Crystal & Space group & Case & observed & Theory & Remark & Result \\
\hline
ordered Sn$_{0.25}$Si$_{0.75}$ & P3m1 & (0001)-plane biaxial strain: +2% & - & DFT-PBEsol & - & G$_{Hill}$ 40.81 GPa; Hill-averaged Young's modulus 100.8 GPa; C$_{11}$ 116.1 GPa; C$_{12}$ 38.51 GPa; C$_{13}$ 26.40 GPa; C$_{33}$ 157.9 GPa \\
rock-salt KBr & Fm-3m & - & shear modulus = 7.9 GPa (298 K, Hill average of single-crystal elastic constants, ultrasonic), Young's modulus = 26.9 GPa (cubic, single crystal), C11 = 35 GPa (NaCl type, single crystal), C12 = 5.8 GPa (adiabatic) & DFT-PBEsol & - & directionally averaged hole effective mass (harmonic mean) 1.266 m_e; G$_{Hill}$ 8.17 GPa; Hill-averaged Young's modulus 20.86 GPa; C$_{11}$ 37.03 GPa; C$_{12}$ 4.81 GPa \\
TaRuRhTi & P4mm & - & - & PET-OMat-S (machine-learned potential) & - & wavenumber of the lowest-lying optical phonon at the Brillouin zone centre (negative if imaginary) 93.24 cm⁻¹ \\
zinc-blende ZnS & F-43m & - & volume = 19.84 Å³/atom (diffraction) & PW91 & - & volume 20.4 Å^3/atom \\
intermetallic TiAgIr$_{2}$ & P4/mmm & - & - & DFT (r2SCAN) & - & Debye temperature from elastic constants 369.7 K \\
intermetallic IrAu & Pm-3m & - & - & BLYP & - & volume 17.3 Å^3/atom \\
AlAsB$_{2}$P$_{2}$ & I-4m2 & - & - & DFT (LDA) & - & bulk modulus K 126 GPa \\
ordered InP$_{0.5}$As$_{0.5}$ & P3m1 & - & - & DFT-PBEsol & - & bulk modulus K 60 GPa \\
ordered In$_{0.5}$Al$_{0.5}$N & R3m & (0001)-plane biaxial strain: -1% & In0.5Al0.5N (alloy, wurtzite, P63mc): optical gap = 2.56 eV (film, sputtered on sapphire, degenerate n-type 10^20-10^21 cm-3, Burstein-Moss shifted) & r²SCAN+rVV10 & - & computed E$_{g}$ (direct) 1.206 eV \\
SrTl & Pm-3m & - & - & DFT-PBE & - & bulk modulus K 24 GPa \\
δ-Al$_{3}$Ni$_{2}$ & P-3m1 & +3% [0001] uniaxial strain & - & DFT (r2SCAN) & - & volume 13.8 Å^3/atom \\
sodium oxide Na$_{2}$O & Fm-3m & - & - & DFT (LDA) & - & computed E$_{g}$ (direct) 2.171 eV \\
ZnSe & P63/mmc & - & ZnSe (F-43m): formation enthalpy = -38 kcal/mol (298 K) & MACE-MPA-0 (machine-learned potential) & - & enthalpy of formation -0.41 eV per atom \\
Cr3Si-type Nb$_{3}$Sb & - & under 9 GPa pressure & - & revPBE & doubtful & D(E) averaged from about 0.2 eV below to about 0.2 eV above E$_{F}$ 0.453 states/eV per atom \\
zinc telluride ZnTe & - & under 1 GPa pressure & ZnTe (F-43m) at ambient pressure: volume = 28.22 Å³/atom (diffraction) & bond-order (force field) & - & volume 26.9 Å^3/atom \\
half-Heusler InLiSi & - & - & - & DFT-PBEsol & - & G$_{Hill}$ 42.64 GPa; Hill-averaged Young's modulus 101.7 GPa; C$_{11}$ 102.8 GPa; C$_{12}$ 31.08 GPa; C$_{44}$ 47.88 GPa; polycrystalline Poisson's ratio ν (Hill average) 0.192 \\